Computed values

Crystal  Symmetry  System  Functional  E_f [eV/atom]  experiment
(NbxBi1−x)2O5 (x = 0.625)  No. 15  configurationally random alloy  r2SCAN  -2.08  -
SrZn  No. 166  -  r2SCAN+rVV10  -0.19  -
alpha-P3N5  C2/c  -  r2SCAN  -0.42  P3N5 (phase not stated): formation enthalpy -70.4 kcal/mol (from red P)
CoNiB  No. 140  configurationally random alloy  r2SCAN  -0.21  -
Sr2CaMoO6  Pmmn  -  r2SCAN  -2.87  -
Zr2Si0.25Rh0.75  No. 140  configurationally random alloy  r2SCAN  -0.63  -
V6Ga2C  No. 139  -  r2SCAN  -0.34  -
C10H8CdN2O4S  No. 113  -  r2SCAN+rVV10  -0.35  -
Ca6AgAu2  No. 71  -  r2SCAN  -0.47  -
Sr2Cu(PO4)2  C2/m  -  r2SCAN  -2.69  -
Heusler Co2MnGe  -  -  r2SCAN  -0.27  formation enthalpy -126.4 kJ/mol, or -0.3275 eV/atom (powder, 298 K, high-temperature direct synthesis calorimetry)
CaLaFe2O6  Pmn21  -  r2SCAN  -2.53  -
CaAl0.4Ga3.6O7  No. 15  configurationally random alloy  r2SCAN  -2.41  -
Tl2NiI4Br2  No. 12  -  r2SCAN+U+rVV10  -0.47  -
HfxSc1−xGe2 (x = 0.5)  No. 63  configurationally random alloy  r2SCAN  -0.54  -
TaCrP  No. 62  -  r2SCAN  -0.69  -
LaTixSc1−xO3 (x = 0.625)  No. 62  configurationally random alloy  r2SCAN+U  -3.70  -
Cu2In2Te3S  C2  -  r2SCAN+rVV10  -0.39  -
ZnV2O4  No. 88  -  r2SCAN+U  -2.34  -
La2Mn3Cu9P7  No. 174  -  r2SCAN  -0.59  -
MnCoSi1−xGex (x = 0.5)  No. 62  configurationally random alloy  r2SCAN  -0.34  -
ScxY1−xSe (x = 0.733)  No. 225  configurationally random alloy  r2SCAN  -1.84  -
BeS1−xSex (x = 0.246)  No. 216  configurationally random alloy  r2SCAN  -1.14  -
CaVxSn1−xO3 (x = 0.875)  No. 62  configurationally random alloy  r2SCAN+U  -2.89  -
ScxHf1−xAl3 (x = 0.25)  No. 221  configurationally random alloy  r2SCAN  -0.43  -
InxY1−xN (x = 0.867)  No. 186  configurationally random alloy  r2SCAN  -0.31  -
TixZn1−xNiSb (x = 0.25)  No. 216  configurationally random alloy  r2SCAN  -0.35  -
ScHfN2  No. 123  -  r2SCAN  -2.11  -
BaSrCuGa  R3m  -  r2SCAN+rVV10  -0.24  -
Ni2Sc2O7  Fd-3m  -  r2SCAN  -2.27  -
Nb3Te0.5Ga0.5  No. 223  configurationally random alloy  r2SCAN  -0.25  -
PbTe1−xSex (x = 0.114)  No. 225  configurationally random alloy  r2SCAN+rVV10  -0.50  -